DFT results

When unstrained TaP (I41md) is measured, the highest zone-centre phonon is 411 cm⁻¹ (single crystal, Raman at room temperature). Within r2SCAN meta-GGA, TaP (I41md) (+1.6% (001) biaxial strain) (remark: without LO-TO splitting) is found to have a highest-frequency Γ mode without LO–TO splitting of 406 cm-1.
Within r2SCAN meta-GGA, Fe2SrF6 (P-31m) (remark: doubtful: the result may have an error that comes from the set-up or the analysis; without LO-TO splitting) is found to have a highest-frequency Γ mode without LO–TO splitting of 451 cm-1.
Within r2SCAN meta-GGA, In2SbBi (P-4m2) (remark: without LO-TO splitting) is found to have a highest-frequency Γ mode without LO–TO splitting of 166 cm-1.
Within DFT (PBEsol), Ni6CuNb (Cmmm) (-1% (001) biaxial strain) (remark: without LO-TO splitting) is found to have a highest-frequency Γ mode without LO–TO splitting of 290 cm-1.
Cd4ZnS2Se3 (R3m) was studied in HSE06 hybrid DFT (remark: without LO-TO splitting), where its highest-frequency Γ mode without LO–TO splitting equals 296 cm-1.
AuPtRhSc (Pmmm) was studied in PET-MAD-S 1.6 (machine-learned potential) (remark: without LO-TO splitting), where its highest-frequency Γ mode without LO–TO splitting equals 228 cm-1.
SnCd4GeO8 (C2/m) (+1.5% (010) biaxial strain, out-of-plane dimension fixed) was studied in DFT (PBEsol) (remark: without LO-TO splitting), where its highest-frequency Γ mode without LO–TO splitting equals 589 cm-1.
Measurements on SiC (3-layer polytype, F-43m) at ambient pressure find a highest zone-centre phonon of 795 cm⁻¹ (Raman). Within DFT (PBEsol), SiC (I212121) (at 10 GPa) (remark: without LO-TO splitting) is found to have a highest-frequency Γ mode without LO–TO splitting of 934 cm-1.
LaHS2 (P21/m) (under uniaxial strain of -3% in the [100] direction, other dimensions fixed) was studied in PET-MAD-S 1.6 (machine-learned potential) (remark: without LO-TO splitting), where its highest-frequency Γ mode without LO–TO splitting equals 2665 cm-1.
Within DFT (PBEsol), Al4Cu3Ti (P4/mmm) (remark: without LO-TO splitting) is found to have a highest-frequency Γ mode without LO–TO splitting of 347 cm-1.
AuTlI2 (C2/m) (-1% uniaxial strain parallel to [001]) was studied in DFT (PBEsol) (remark: without LO-TO splitting), where its highest-frequency Γ mode without LO–TO splitting equals 200 cm-1.
Within r2SCAN meta-GGA, NbBaP2O8 (C2/m) (+1.5% uniaxial strain parallel to [100]) (remark: without LO-TO splitting) is found to have a highest-frequency Γ mode without LO–TO splitting of 1183 cm-1.
HfCo2Ag (P4/mmm) (on the lattice of HfCo2Cu) was studied in PET-OMat-S (machine-learned potential) (remark: without LO-TO splitting), where its highest-frequency Γ mode without LO–TO splitting equals 274 cm-1.
MgCdS2 (Pmn21) (+2.4% uniaxial strain parallel to [001]) was studied in DFT (PBEsol) (remark: without LO-TO splitting), where its highest-frequency Γ mode without LO–TO splitting equals 347 cm-1.
When Ga2NiS4 (trigonal layered, P-3m1) is measured, the highest zone-centre phonon is 450 cm⁻¹ (single crystal, Raman scattering). Ga2NiS4 (I-4) was studied in r2SCAN meta-GGA (remark: doubtful: the run may have ended in a false, metastable or unconverged electronic or spin state; without LO-TO splitting), where its highest-frequency Γ mode without LO–TO splitting equals 398 cm-1.
As measured, unstrained GeO2 (rutile, P42/mnm) has a highest zone-centre phonon of 870 cm⁻¹ (B2g Raman). rutile GeO2 (P42/mnm) (+1.5% shear strain between [001] and [110]) was studied in rigid-ion Morse (force field) (remark: without LO-TO splitting), where its highest-frequency Γ mode without LO–TO splitting equals 975 cm-1.
Within HSE06 hybrid DFT, ZnCuTiMg (F-43m) (+1% (110) biaxial strain) (remark: without LO-TO splitting) is found to have a highest-frequency Γ mode without LO–TO splitting of 286 cm-1.
Within HSE06 hybrid DFT, Ga4Al2As5Sb (P3m1) (remark: without LO-TO splitting) is found to have a highest-frequency Γ mode without LO–TO splitting of 386 cm-1.
MoGe (P213) was studied in PET-OMAD-S (machine-learned potential) (remark: without LO-TO splitting), where its highest-frequency Γ mode without LO–TO splitting equals 302 cm-1.
HgMgTe2 (P-4m2) (-1% (001) biaxial strain) was studied in B3LYP+SOC (remark: without LO-TO splitting), where its highest-frequency Γ mode without LO–TO splitting equals 243 cm-1.
Within r²SCAN+rVV10, HfSTe (P-3m1) (remark: without LO-TO splitting) is found to have a highest-frequency Γ mode without LO–TO splitting of 304 cm-1.
AgKSe (P4/nmm) (+5.4% shear, axes [001] and [110]) was studied in PET-OMAD-S (machine-learned potential) (remark: without LO-TO splitting), where its highest-frequency Γ mode without LO–TO splitting equals 150 cm-1.
Within rVV10, MoSnS4 (Cm) (+4.5% (100) biaxial strain) (remark: without LO-TO splitting) is found to have a highest-frequency Γ mode without LO–TO splitting of 351 cm-1.
Within HSE06 hybrid DFT, Be4CdSSe4 (I-4m2) (remark: without LO-TO splitting) is found to have a highest-frequency Γ mode without LO–TO splitting of 597 cm-1.